First-principles data

| Crystal | Symmetry | Case | Method | Remark | Result | experimental value |
|---|---|---|---|---|---|---|
| Sr4GeSe5 | I4 | - | MS2 | - | calculated band-gap energy 2.61 eV | - |
| La2NiSn | R3m | - | DFT (r2SCAN) | - | lowest optical-branch frequency at the BZ center (negative for an imaginary mode) 74.08 cm⁻¹ | - |
| SrNi3Si2 | P6/mmm | - | DFT-PBEsol | - | N(E) within ~0.2 eV of E_F 0.675 states/eV per atom; G_VRH 63.58 GPa; polycrystalline Young's modulus (Hill) 163.9 GPa; elastic stiffness constant C11 180.5 GPa; elastic stiffness constant C12 73.53 GPa; elastic stiffness constant C13 111.8 GPa | - |
| In3GaBNP4 | Cm | - | PET-OMAD-S (machine-learned potential) | - | G_VRH 42.43 GPa; polycrystalline Young's modulus (Hill) 109.3 GPa; highest phonon frequency at q = 0 for the cell used in the calculation 884.1 cm⁻¹; energy relative to the composition-weighted average of Ga4BNP4 and In4BNP4 in their Cm forms 7.487 meV/atom; isotropic Poisson ratio (VRH) 0.288; longitudinal wave speed c_L in a polycrystal 5.356 km s⁻¹ | - |
| MgSnS3 | Pnma | - | DFT (r2SCAN) | - | heat of formation -0.82 eV per atom | - |
| HgGa4As4Se | R3m | - | DFT-PBEsol | without LO-TO splitting | top zone-centre optical mode 267 cm⁻¹ | - |
| ZrGeSb | P4/nmm | +2% uniaxial strain along [001], other dimensions held | HISS | - | lowest optical-branch frequency at the BZ center (negative for an imaginary mode) 99.67 cm⁻¹ | - |
| Ca2PtGaN | P4/mmm | - | DFT-PBEsol | - | average volume per atom 18.8 Å³/atom | - |
| Zn2CdO3 | Immm | - | DFT (r2SCAN) | - | calculated band-gap energy 0.80 eV | - |
| HfSnO4 | Cmmm | at 9 GPa | PET-MAD-S 1.6 (machine-learned potential) | without LO-TO splitting | top zone-centre optical mode 826 cm⁻¹ | - |
| Al3TaO7 | C222_1 | - | HSEsol | - | calculated band-gap energy 4.52 eV | - |
| ordered Mg0.5Hg0.5O | R-3m | +2.4% uniaxial strain along [0001] | SevenNet-0 (machine-learned potential) | - | average volume per atom 14.1 Å³/atom | - |
| LaAu | Cmcm | - | mBEEF | - | N(E) within ~0.2 eV of E_F 0.691 states/eV per atom; Fermi velocity averaged over the Fermi surface 4.635 10⁵ m/s | - |
| MnSnS4 | P2/m | - | DFT (r2SCAN) | - | magnetic moment per atom 0.50 Bohr magnetons per atom | - |
| RbCdSbCl6 | P312 | - | DFT-PBEsol | - | static dielectric constant ε_0 10.8 | - |
| Zn2Ge | Fm-3m | - | PET-MAD-S 1.6 (machine-learned potential) | - | average volume per atom 17.8 Å³/atom | - |
| ZnB2GeO6 | R-3 | - | TM | - | calculated minimum direct band gap 4.228 eV | - |
| CsRbCd2P2 | P-3m1 | - | DFT (r2SCAN) | - | m_h* (harmonic average over directions) 0.133 mₑ | - |
| ordered Mg0.25Zn0.75O | Cmcm | - | DFT-PBEsol | - | heat of formation -1.74 eV per atom | - |
| fluorite-type PtGa2 | Fm-3m | +2% uniaxial strain along [001], other dimensions held | DFT-PBEsol | - | lowest optical-branch frequency at the BZ center (negative for an imaginary mode) 156.9 cm⁻¹; basal-plane ρ_e-ph at 300 K 12.01 μΩ·cm; phonon-limited resistivity along the c axis at 300 K 11.26 μΩ·cm; EPC constant λ 0.671; electron mean free path (EMFP) at 300 K 7.418 nm | unstrained PtGa2 (Fm-3m): resistivity = 19.05 μΩ cm (single crystal, 293 K, four-probe) |
| ordered Al0.25In0.75P | Cm | - | DFT (r2SCAN) | - | longitudinal wave speed c_L in a polycrystal 5.393 km s⁻¹; polycrystalline transverse sound velocity 2.978 km s⁻¹; Debye temperature derived from elastic moduli 341.1 K | - |
| ordered MoAs0.25P1.75 | P3m1 | - | DFT-PBEsol | - | G_VRH 76.99 GPa; polycrystalline Young's modulus (Hill) 197.1 GPa; highest phonon frequency at q = 0 for the cell used in the calculation 533.3 cm⁻¹; energy relative to the composition-weighted average of MoAs2 and MoP2 in their P-6m2 forms 8.023 meV/atom; isotropic Poisson ratio (VRH) 0.280; longitudinal wave speed c_L in a polycrystal 6.619 km s⁻¹ | - |
| Zn2Ga3AlO8 | R-3m | -3% biaxial strain in the (0001) plane | DD-RSH-CAM | - | calculated minimum direct band gap 6.879 eV | - |
| cubic perovskite CsYbCl3 | Pm-3m | - | DFT (r2SCAN) | - | average volume per atom 31.7 Å³/atom | - |